DFT results

At the r2SCAN with spin–orbit coupling level, monoclinic Na3Sc2InSe6 (space group No. 12) shows a valence-band spin-splitting energy of 0.00 meV, a linear-in-k valence-band spin-splitting parameter of 0.00 eV Å, a magnitude of the conduction-band spin splitting of 0.00 meV and a CB spin-splitting coefficient α of 0.00 eV Å.
At the r2SCAN level, orthorhombic Ce2O(PO4)2 (space group No. 64) shows a NN P–O separation of 1.52 Å and a NN Ce–O separation of 2.07 Å.
At the r2SCAN level, orthorhombic Ag6SnBi (space group No. 25) shows an E_f of 0.05 eV atom⁻¹.
When CdTiO3 (Pna21) is measured, the volume is 11.03 Å³/atom (diffraction). At the r2SCAN level, orthorhombic CdTiO3 (space group No. 62) shows a V/N of 11.0 Å^3/atom.
At the r2SCAN level, tetragonal ZrPd2Cu (space group No. 139) shows an incompressibility of 172 GPa.
At the r2SCAN level, monoclinic DyP5 (space group No. 11) shows an effective electron mass at 18° to the a* axis of 0.34 m_e, an electron m* at 18° relative to the c axis of 0.45 m_e and an electron effective mass m_e* along the b direction of 1.1 m_e.
At the r2SCAN+rVV10 level, monoclinic Tl2CaThTe4 (space group No. 10) shows an electron band mass of 1.10 m_e.
At the r2SCAN level, hexagonal ScCo3B2 (space group No. 191) shows a Sc 3d electron count per atom (filled states) of 1.9, an occupied Sc 3d band center relative to the Fermi level of -2.32 eV, a Co 3d electron count per atom (filled states) of 7.8, an occupied Co 3d band center relative to the Fermi level of -2.28 eV, a B 2p electron count per atom (filled states) of 2.7 and an occupied B 2p band center relative to the Fermi level of -4.22 eV.
According to r2SCAN, cubic Sr2PdTiO6 (space group No. 225) has a principal EFG component V_zz at the Sr site of 0.00 ×10²¹ V/m², a principal EFG component V_zz at the Pd site of 0.00 ×10²¹ V/m², a principal EFG component V_zz at the Ti site of 0.00 ×10²¹ V/m², a principal EFG component V_zz at the O site of 12.2 ×10²¹ V/m², an electric field gradient asymmetry η at the oxygen nucleus of 0.00 and an O quadrupolar coupling constant C_Q (absolute value) of 7.58 MHz.
According to r2SCAN, hexagonal Hf6FeZn2 (space group No. 189) has a Hf 5d electron count per atom (filled states) of 3.2, an occupied Hf 5d band center relative to the Fermi level of -1.63 eV, a Fe 3d electron count per atom (filled states) of 6.9, an occupied Fe 3d band center relative to the Fermi level of -2.10 eV, a Zn 3d electron count per atom (filled states) of 9.9 and an occupied Zn 3d band center relative to the Fermi level of -7.03 eV.
At the r2SCAN+rVV10 level, C14H14MnN2O5S2 (space group C2/c) shows a spin splitting between the valence band edges of 1.55 eV and an energy of the other spin channel's band edge above the conduction band minimum of 0.10 eV.
At the r2SCAN level, triclinic FePd2Au3 (space group No. 2) shows a net magnetic moment μ of 0.00 μB per atom.
According to r2SCAN, YPt2In7 (space group I4/mmm) has an orbital-resolved DOS at E_F for Y 4d (eV⁻¹ per Y atom) of 0.73, an orbital-resolved DOS at E_F for Pt 5d (eV⁻¹ per Pt atom) of 0.18, an orbital-resolved DOS at E_F for In 5s (eV⁻¹ per In atom) of 0.053 and an orbital-resolved DOS at E_F for In 5p (eV⁻¹ per In atom) of 0.30.
At the r2SCAN level, Sr2AgIn3Ga4 (space group P-4m2) shows an ε_1 at 633 nm of 1.4 and an imaginary relative permittivity (2nk) at 633 nm of 22.
According to r2SCAN+U, monoclinic GdMnTeO6 (space group No. 15) has a Mn quadrupolar coupling constant C_Q (absolute value) of 42.2 MHz, a maximum manganese nuclear quadrupole resonance (NQR) frequency of 12.3 MHz, a principal EFG component V_zz at the Te site of 6.44 ×10²¹ V/m² and an electric field gradient asymmetry η at the tellurium nucleus of 0.03.
At the r2SCAN level, Ba2ThIrO6 (space group Fm-3m) shows an average net Bader charge per Ba atom of 1.58 e, an average net Bader charge per Th atom of 2.60 e, an average net Bader charge per Ir atom of 1.79 e and an average net Bader charge per O atom of -1.26 e.